Simulation summary

At the SOGGA level, hexagonal LaPdAs (lanthanum palladium arsenide) in #187 shows a volume per atom of 21.5 Å³/atom.
According to LDA, Na2RbAsF6 in Fm-3m has a volume per atom of 18.2 Å³/atom.
According to PBEsol, rhombohedral CaAl2 intermetallic in #166 has a volume per atom of 23.5 Å³/atom. In the lab, CaAl2 (Fd-3m) shows a volume of 21.49 Å³/atom (diffraction).
According to PET-OMat-S (machine-learned potential), tetragonal TaCoSi (tantalum cobalt silicide) in #131 has a volume per atom of 15.3 Å³/atom.